Simulation summary

| crystal | case | method | volume [Å³ per atom] | measured |
|---|---|---|---|---|
| wurtzite boron phosphide | under 8 GPa | CHGNet 0.3.0 (machine-learned potential) | 11 | BP (F-43m) at ambient pressure: volume 11.68 Å³/atom (diffraction) |
| cubic boron nitride | uniaxial strain ε = -1% along [110] | DFT-r2SCAN | 6 | unstrained BN (F-43m): volume 5.91 Å³/atom (diffraction) |